Computed values

crystal; space group; case; functional; remark; result; experiment
W3HfSe7Te; P3m1, no. 156; -; r2SCAN+D3(BJ); -; E_f -0.68 eV atom⁻¹; -
SbP3O4F4; P1, no. 1; -; HSE06+D3(BJ); doubtful; electron effective mass 1.51 m_e; -
CdCu2Sr; R-3m, no. 166; -; N12; -; E_f -0.01 eV atom⁻¹; -
AlLuY2O6; R-3, no. 148; -1% biaxial strain in the (10-10) plane; SevenNet-l3i5+D3(BJ) (machine-learned potential); -; "strain energy 1.972 meV atom⁻¹; direction-averaged in-plane stress σ_ip (positive for tension) -2.648 GPa"; -
LuSbO4; P2/c, no. 13; -; GGA-PBEsol; -; "modulus of rigidity (Hill average) 58.08 GPa; VRH Young's modulus 146.7 GPa; Hill-averaged Poisson ratio 0.263; longitudinal wave velocity of the polycrystalline aggregate 4.718 km/s; S-wave velocity of the polycrystalline material 2.677 km/s"; -
Pd2ZrSi2; I4/mmm, no. 139; -; PET-OMAD-S (machine-learned potential); without LO-TO splitting; highest Γ-point phonon frequency 548 cm-1; -
SnHgAgCuS4; I-4, no. 82; +1.5% biaxial strain in the (001) plane; HSE; -; volume per atom 23.3 Å3/atom; -
germanium monoxide; Imm2, no. 44; at 1 GPa; optPBE-vdW; -; calculated energy band gap 2.12 eV; -
InFBrI; R3m, no. 160; -; rVV10; -; E_f -1.28 eV atom⁻¹; -
LiAgNaSb; P63mc, no. 186; +0.5% biaxial strain in the (0001) plane; r²SCAN; -; "strain energy 0.302 meV atom⁻¹; direction-averaged in-plane stress σ_ip (positive for tension) 0.436 GPa"; -
BaSi; Imma; -; GGA-PBEsol; -; volume per atom 27.6 Å3/atom; BaSi (Cmcm): volume = 30.97 Å³/atom (diffraction)
Zn5Mg2S7; R3m, no. 160; -; r²SCAN; -; E_f -1.18 eV atom⁻¹; -
Ag3CuAl2; P3m1; -; GGA-PBEsol; -; bulk elastic modulus 111 GPa; -
Mg6Ni3RhCo2; Immm, no. 71; +2% biaxial strain in the (001) plane, other dimensions held; PET-MAD-S 1.6 (machine-learned potential); -; lowest zone-centre optic mode frequency (negative when imaginary) 61.26 cm-1; -
SnPb2SrTe4; P4/mmm, no. 123; -; optB88-vdW; -; directional harmonic mean hole mass ⟨1/m_h*⟩⁻¹ 0.171 m_e; -
Rh4CaP3; P4/mmm, no. 123; -; HSE; -; calculated energy band gap 0.00 eV; -
AgRh2Sc; P4/mmm, no. 123; -; HSE; -; "DOS within ~0.2 eV of E_F 0.805 states/eV per atom; average Fermi velocity 3.881 10⁵ m/s; modulus of rigidity (Hill average) 64.22 GPa; VRH Young's modulus 169.9 GPa; stiffness matrix element C11 216.4 GPa; stiffness matrix element C12 119.3 GPa"; -
Pt2PdZrSc2; C2/c, no. 15; +2% biaxial strain in the (001) plane; SevenNet-0 (machine-learned potential); without LO-TO splitting; highest Γ-point phonon frequency 185 cm-1; -
LuHf2NbO8; I-4; -; r²SCAN; -; E_f -3.56 eV atom⁻¹; -
InGaZnO4; R3m; at 5 GPa; DD-r2SCANH; -; calculated energy band gap 4.19 eV; InGaZnO4 (R-3m) at ambient pressure: band gap = 3.27 eV (powder, optical gap)
MoP2; Cmc21; -1.5% uniaxial strain along [100]; r²SCAN; -; lowest zone-centre optic mode frequency (negative when imaginary) 218.9 cm-1; -
PbK2I4; C2/m, no. 12; -; HSE; without LO-TO splitting; highest Γ-point phonon frequency 109 cm-1; -
Au2Pt3; P-3m1, no. 164; +2% biaxial strain in the (11-20) plane; HSE; -; "DOS within ~0.2 eV of E_F 0.608 states/eV per atom; strain energy 11.74 meV atom⁻¹; direction-averaged in-plane stress σ_ip (positive for tension) 6.065 GPa"; -
Ba4SbAs3O14; C2/m; -; SevenNet-l3i5 (machine-learned potential); -; bulk elastic modulus 120 GPa; -
Be3MgSe3Te; Pmm2, no. 25; -; r²SCAN; -; "D_calc 4.178 g/cm^3; average nearest-neighbor distance ⟨d_NN⟩ 2.332 Å; lattice parameter a 3.851 Å; cell length b 3.854 Å; lattice parameter c 11.13 Å; mean bond length between the Be site and its 4 nearest neighbours 2.329 Å"; -
AgCu3Ba2; Cm, no. 8; -; HSEsol; -; "DOS within ~0.4 eV of E_F 0.367 states/eV per atom; ΔE_mix vs. P6/mmm BaAg2 and P6/mmm BaCu2 7.132 meV atom⁻¹"; -
NiPtIr2; I-4m2, no. 119; -0.75% biaxial strain in the (001) plane; HSE; -; lowest zone-centre optic mode frequency (negative when imaginary) 139.9 cm-1; -
ordered Hf0.5Ti0.5Se2; P2/m, no. 10; -; r2SCAN+D3(BJ); -; "shortest Ti nearest-neighbour distance 2.573 Å; longest Ti–X distance (X = first-shell neighbor) 2.574 Å"; -
MoLi3O3F3; R3, no. 146; +2% biaxial strain in the (0001) plane, other dimensions held; GGA-PBEsol; without LO-TO splitting; highest Γ-point phonon frequency 907 cm-1; -
InTi5; P2/m, no. 10; -; PET-OMat-S (machine-learned potential); -; volume per atom 18.0 Å3/atom; -
Nb2TaHfC2; P3m1, no. 156; -; GGA-PBEsol; without LO-TO splitting; highest Γ-point phonon frequency 636 cm-1; -
AlSc2N3; I4/mmm, no. 139; +2.25% uniaxial strain along [001], other dimensions held; GAM; -; "strain energy 4.557 meV atom⁻¹; uniaxial stress (tension positive) 6.279 GPa"; -